First-principles data

A sheet of TaSn3S6Se2 was studied in HSE06, where its DOS within ~0.4 eV of E_F equals 0.125 states/eV per atom.
A neutral fluorine vacancy defect (Vac_F) (next to 2 Ca) in AgCaRb₂F₆ (P4/mmm) (30-atom cell) was studied in LDA, where its DOS within ~0.4 eV of E_F equals 0.178 states/eV per atom.
Within SOGGA, a neutral Hf vacancy (6-fold site) in Hf5IrGa2 (Fmmm) (32-atom cell) is found to have a DOS within ~0.4 eV of E_F of 0.931 states/eV per atom.
A neutral silver vacancy defect (Vac_Ag) (site 2 of 2) in Ag₄GeSb₃Te₈ (R-3m) (32-atom cell) was studied in LDA, where its DOS within ~0.4 eV of E_F equals 0.343 states/eV per atom.
Within PBEsol, Co₂CrTi (P4/mmm) is found to have a DOS within ~0.4 eV of E_F of 0.721 states/eV per atom, a spin polarisation in the vicinity of the Fermi level of 46.71 % and a highest spin magnetic moment among all atomic sites of 2.111 Bohr magnetons.
Within PBEsol, a silicon atom occupying a germanium lattice site (Si_Ge) in CuGeAsS (R3m) (1 in 13) is found to have a DOS within ~0.4 eV of E_F of 0.118 states/eV per atom.
A tungsten atom occupying an aluminum lattice site (W_Al) in D0c AlPt₃ (1 in 8) was studied in HISS, where its DOS within ~0.4 eV of E_F equals 0.372 states/eV per atom.
A carbon atom occupying a silicon lattice site (C_Si) in Sc₄Si₃ (I-43d) (1 in 12) was studied in rev-vdW-DF2, where its DOS within ~0.4 eV of E_F equals 0.506 states/eV per atom.
A manganese atom occupying a titanium lattice site (Mn_Ti) in D019 InTi₃ (P6₃/mmc) (1 in 18) was studied in r2SCAN (remark: doubtful: the cells may be in different spin or electronic states, so their differences needn't come from the stated change), where its DOS within ~0.4 eV of E_F equals 0.903 states/eV per atom.
Within r²SCAN+SOC, a strontium atom occupying a rhodium lattice site (Sr_Rh) in RhTi₂ (I4/mmm) (1 in 9) is found to have a DOS within ~0.4 eV of E_F of 0.784 states/eV per atom.
A neutral Y-on-Pt antisite in Y2PtAg (P4/mmm) (32-atom cell) was studied in HSE06, where its DOS within ~0.4 eV of E_F equals 0.557 states/eV per atom.
A phosphorus atom occupying an oxygen lattice site (P_O) in magnetite (iron(II,III) oxide) (Fd-3m) (3.12% P) was studied in r2SCAN, where its DOS within ~0.4 eV of E_F equals 0.469 states/eV per atom, its spin polarisation in the vicinity of the Fermi level equals -97.98 %, its total magnetic moment per cell equals 107 Bohr magnetons and its highest spin magnetic moment among all atomic sites equals 3.978 Bohr magnetons.
TaNb2ReS8 (Imm2) was studied in BEEF-vdW, where its DOS within ~0.4 eV of E_F equals 0.394 states/eV per atom.
A lutetium atom occupying a scandium lattice site (Lu_Sc) (site 1 of 3) in Au₄RuSc₅ (P4/mmm) (20% Lu) was studied in r2SCAN, where its DOS within ~0.4 eV of E_F equals 0.576 states/eV per atom.
SnFe₃ (P6₃/mmc) was studied in PBEsol, where its DOS within ~0.4 eV of E_F equals 0.774 states/eV per atom, its spin polarisation in the vicinity of the Fermi level equals -23.62 % and its highest spin magnetic moment among all atomic sites equals 2.246 Bohr magnetons. Experimentally, it has an ordered moment of 2.2 μB (for Fe, saturation magnetisation).
Within LDA, WTiAs₂ (Pmc2₁) is found to have a DOS within ~0.4 eV of E_F of 0.459 states/eV per atom.